tetragonal Bi₂O₁₀SbTa (P4mm, #99), at p = 4.5 GPa | DFT-PBEsol | V/N: 19.4 Å³/atom
trigonal Ag₂InSn (P3m1, #156), biaxial ε∥ = -1%, (0001) plane | SevenNet-0 (machine-learned potential) | V/N: 22.6 Å³/atom
tetragonal ordered AgCl₀.₇₅Br₀.₂₅ (P4/mmm, #123) | GFN1-xTB (tight binding) | V/N: 19.9 Å³/atom
GaN | DFT-PBE | V/N: 11.8 Å³/atom [experiment: volume = 11.52 Å³/atom (diffraction)]
HfSSe (P3m1) | PET-OMAD-S+D3(BJ) (machine-learned potential) | V/N: 21.4 Å³/atom
orthorhombic ordered NiGe₀.₅Si₀.₅ (Pmm2, #25), uniaxial strain ∥ [100]: -1% | DFT-r2SCAN | V/N: 12.2 Å³/atom
orthorhombic AlZn (Cmmm, #65) | PET-OMAD-S (machine-learned potential) | V/N: 15.9 Å³/atom
Pb3LaTa3O12 (R3m), +1% uniaxial strain along [0001] | PET-OMAD-S+D3(BJ) (machine-learned potential) | V/N: 13.1 Å³/atom
trigonal ordered InAs₀.₅Sb₀.₅ (P3m1, #156) | DFT-r2SCAN | V/N: 31.8 Å³/atom
orthorhombic Ba₂O₆PbTi (Amm2, #38), biaxial ε∥ = +1.5%, (001) plane | MACE-MPA-0 (machine-learned potential) | V/N: 15.6 Å³/atom
L12 Fe₃Ni (Pm3̄m, #221) | MACE-MPA-0 (machine-learned potential) | V/N: 11.6 Å³/atom
tetragonal FeGe₃La (I4mm, #107) | DFT-PBEsol | V/N: 18.3 Å³/atom [experiment: volume = 19.01 Å³/atom (295 K, diffraction)]
tetragonal ordered Ga₀.₅Al₀.₅P (P4̄m2, #115) | DFT-PBEsol | V/N: 20.3 Å³/atom
orthorhombic Pd (Cmcm, #63) | MACE-MPA-0 (machine-learned potential) | V/N: 16.2 Å³/atom [experiment: Pd (Fm-3m): volume = 14.71 Å³/atom (diffraction)]
trigonal C₃Ge₂PbSi₄ (P3m1, #156) | GFN1-xTB (tight binding) | V/N: 16.1 Å³/atom
tetragonal ordered Sn₀.₂₅Ge₀.₆₂₅Si₀.₁₂₅ (I4̄2m, #121), biaxial ε∥ = -2%, (001) plane | DFT (LDA) | V/N: 23.5 Å³/atom